Calculated properties

| Crystal | Space group | Case | measured | Theory | Remark | Result |
|---|---|---|---|---|---|---|
| Cu3AgNi | Cm, no. 8 | - | - | PBEsol | - | average DOS within approximately ±0.2 eV of the Fermi level 0.451 states/eV per atom |
| In6TeSe2S3 | P3m1, no. 156 | ε_[11-20] = -3%, uniaxial | - | optPBE-vdW | - | average volume per atom 30.2 Å^3/atom |
| GaW3C2 | P63/mmc, no. 194 | -2.4% equibiaxial strain in (0001), other strain components zero | - | r²SCAN | - | mean nearest-neighbor separation 2.205 Å; minimum first-shell coordination distance d_min of Ga 2.718 Å; maximum first-shell bond length around gallium 2.992 Å |
| ZrSi5N8 | F-43m, no. 216 | - | - | GFN1-xTB (tight binding) | - | Hill-averaged Poisson ratio 0.300; longitudinal sound velocity vl (polycrystalline) 9.050 km/s; aggregate shear-wave velocity VS 4.835 km/s; Debye temperature (elastic) 755.6 K |
| Hf2NiRh | P4/mmm | - | - | PET-OMat-S (machine-learned potential) | - | average volume per atom 16.7 Å^3/atom |
| MgCaSr2Cl8 | Cmmm, no. 65 | - | - | HSEsol | doubtful: it includes the strain energy of another functional's geometry | energy relative to the ordered Immm structure -1.821 meV per atom |
| C4H9N | P21/c, no. 14 | - | - | r2SCAN+D3(BJ) | - | average electron effective mass 1.24 m0 |
| Pb4SSe2Te | P2/m | - | - | HSE06 | - | average volume per atom 30.0 Å^3/atom |
| YFeC2 | P4/nmm | - | - | PET-OMat-S (machine-learned potential) | - | shear modulus (VRH average) 88.13 GPa; modulus of elasticity (Hill average) 224.8 GPa; elastic stiffness constant C11 285.7 GPa; elastic stiffness constant C12 121.2 GPa; elastic stiffness constant C13 97.92 GPa; elastic stiffness constant C33 298.4 GPa |
| PtSnS3Te | P3m1, no. 156 | ε_[11-20] = +0.8%, uniaxial | - | TPSS | - | average DOS within approximately ±0.2 eV of the Fermi level 0.240 states/eV per atom |
| SnCdSeTe | - | freestanding sheet, in-plane εxx = εyy = -1% | - | PET-OMat-S (machine-learned potential) | - | frequency of the lowest Γ-point optical mode (negative values denote imaginary frequencies) 23.82 cm^-1 |
| InBr | Pm-3m | - | - | LDA | - | average electron effective mass 0.09 m0 |
| Ge2Bi2Se5 | - | freestanding sheet | - | PBEsol | - | average electron effective mass 0.11 m0 |
| VTaSi6C8 | Pm, no. 6 | - | - | r²SCAN | - | average volume per atom 11.0 Å^3/atom |
| TiMoN2 | R-3m | - | - | PBEsol | - | enthalpy of formation -1.16 eV per atom |
| Na2MgH4 | I4/mmm | - | - | PBEsol | - | average volume per atom 12.3 Å^3/atom |
| ZrCaO3 | I4/mcm, no. 140 | - | - | MACE-MPA-0 (machine-learned potential) | - | frequency of the lowest Γ-point optical mode (negative values denote imaginary frequencies) -169.6 cm^-1 |
| Zr5Al4 | P63/mcm | - | - | r²SCAN | - | average volume per atom 19.9 Å^3/atom |
| Pd3Pt3Lu2 | Pmmm, no. 47 | - | - | TM | - | reflectance R at λ = 589 nm 51.17 %; n(589 nm) 4.922; extinction coefficient k at 589 nm 2.290; n(193 nm) 1.244; extinction coefficient k at 193 nm 1.936 |
| Ca2MgSbBi | Cmc21, no. 36 | - | - | MACE-MPA-0 (machine-learned potential) | - | frequency of the lowest Γ-point optical mode (negative values denote imaginary frequencies) 45.50 cm^-1 |
| PtFeHf2Sb2 | I-42d, no. 122 | -2.4% (001) biaxial strain | - | r²SCAN | - | average electron effective mass 1.91 m0 |
| alpha-Pt2Si | - | +2.4% (100) biaxial strain | unstrained Pt2Si (I4/mmm): volume = 15.49 Å³/atom (diffraction) | HSE06 | - | average volume per atom 15.6 Å^3/atom |
| CuCo3 | P-6m2, no. 187 | - | - | MEAM (force field) | - | average volume per atom 11.3 Å^3/atom |
| Pb2In8AsP3 | Pm, no. 6 | - | - | PET-MAD-S 1.6 (machine-learned potential) | - | frequency of the lowest Γ-point optical mode (negative values denote imaginary frequencies) 28.76 cm^-1 |